Computed values

[r2SCAN meta-GGA] CsTi24Ta6Ga9C18O6 (P-62m) (remark: the magnetic order is undecided): total magnetic moment per atom = 0.02 Bohr magnetons per atom
[r2SCAN+rVV10] lithium magnesium antimonide (LiMgSb) (P4₂/mmc), (100) slab: surface energy per unit area = 0.63 J m-2
[HSE06 with spin-orbit coupling] mercury cadmium telluride (HgCd₃Te₄) (I-42m): calculated bandgap energy = 0.85 eV [experiment: Cd0.75Hg0.25Te (alloy, F-43m): optical gap 1.15 eV (film, electrodeposited as x = 0.72, annealed at 300 C with Hg loss, optical absorption)]
[r2SCAN meta-GGA] niobium mercury carbide (Nb₂HgC) (P-3m1): calculated bandgap energy = 0.00 eV
[r2SCAN+D4] Hf₅Sc₃YGe₈Se₂₄ (Cm), species: O2: negative of the reaction energy for O₂ uptake = 7.79 eV per molecule, gravimetric O₂ uptake in the first step = 3.6 %
[r2SCAN meta-GGA] HZO (Cmmm): mean atomic volume = 12.7 Å^3/atom
[r2SCAN meta-GGA] Fe₄Al₃ intermetallic (I4/mmm): largest local moment = 2.69 Bohr magnetons, magnetization = 0.00 T, magnitude of the spin polarisation of the Fermi-level density of states = 0.00 %, energetic preference for ferromagnetism over the lowest-lying alternative ordering = -14 meV per magnetic atom
[r2SCAN+rVV10] Hf₆Cs₂P₃Te₆ (P-31m): ΔEf = -1.25 eV atom⁻¹
[r2SCAN meta-GGA] PdPtIn2 (Cmcm): mean atomic volume = 18.4 Å^3/atom
[r2SCANh] Sn₁₆Be₈Mg₇GeP₃₂ (P-4): ΔEf = -0.28 eV atom⁻¹
[r2SCAN+rVV10] potassium cadmium arsenide (KCdAs) (Pnma): mean atomic volume = 25.3 Å^3/atom
[r2SCAN meta-GGA] magnesium scandium selenide (Imma): total magnetic moment per atom = 0.00 Bohr magnetons per atom
[r2SCAN meta-GGA] Al2V4O9 (P-3c1), (01-12) surface: ionization potential (IP) = 4.07 eV
[r2SCAN+rVV10] dysprosium aluminum carbide (DyAl₃C₃) (Pbca), (010) slab (remark: 4f levels left out): ionization potential (IP) = 4.02 eV
[HSEsol] LuBa₂BO₂N₂ (C2/m): mean atomic volume = 16.1 Å^3/atom
[HSE06+D3] IrAu₃Sb₄P₈F₄₈ (P-1): total magnetic moment per atom = 0.00 Bohr magnetons per atom
[r2SCAN meta-GGA] Mn₂Co₃Ga intermetallic (P-3m1), (11-20) slab: surface energy per unit area = 2.18 J m-2
[r2SCAN meta-GGA] sodium antimonite (C2/c): mean atomic volume = 17.8 Å^3/atom
[r2SCAN+rVV10] CaSn₂Bi intermetallic (Cmcm): density = 7.04 g/cm^3, formation energy with respect to competing phases = 47 meV per atom, cohesive energy Ec = 3.32 eV atom⁻¹, DOS(EF) = 0.40 per eV per atom
[DFT-LDA] Zr₂W₃Re intermetallic (R-3m), (20-25) slab: surface energy per unit area = 3.38 J m-2
[r2SCAN+rVV10] Zn₃La₃As₃N₂ (Pmmn), (012) slab: ionization potential (IP) = 3.56 eV
[r2SCAN meta-GGA] HfAu9 (C2/m): density = 18.25 g/cm^3, formation energy with respect to competing phases = 19 meV per atom, cohesive energy Ec = 3.91 eV atom⁻¹, DOS(EF) = 0.34 per eV per atom
[r2SCAN meta-GGA] Ti4O4N (I4/m): compression modulus = 221 GPa
[r2SCAN meta-GGA] Na₁₁Sb₃S₁₆ (P1): ΔEf = -0.86 eV atom⁻¹
[r2SCAN meta-GGA] hafnium antimonide (Hf₂Sb) (Pnnm): ΔEf = -0.52 eV atom⁻¹
[r2SCAN meta-GGA] tantalum pentoxide (C2/m): density = 7.95 g/cm^3, formation energy with respect to competing phases = 40 meV per atom, cohesive energy Ec = 7.35 eV atom⁻¹ [experiment: Ta2O5 (phase not stated): density 8.2 g/cm³ (given as specific gravity); Ta2O5 (rhombic): cohesive energy 7.1745 eV per atom (0 K)]
[r2SCAN meta-GGA] ScGa₃Al₂ intermetallic (P-4m2): total magnetic moment per atom = 0.00 Bohr magnetons per atom
[r2SCAN meta-GGA] PbSeO4 (I41/a): mean atomic volume = 14.4 Å^3/atom [experiment: PbSeO4 (Pnma): volume 14.37 Å³/atom (diffraction)]
[r2SCAN+rVV10] HgSn4Se4 (C2/m): compression modulus = 23 GPa
[r2SCAN+U+rVV10] Cu14MgO16 (P1): density = 6.19 g/cm^3, formation energy with respect to competing phases = 55 meV per atom, DOS(EF) = 0.07 per eV per atom
[r2SCAN meta-GGA] MgTlB₅O₁₀ (P2₁/c), (10-1) slab, on: anion: E_ads(H) on an anion = -1.89 eV
[HSE06+D3] tungsten hexaazide (P-3): mean atomic volume = 15.1 Å^3/atom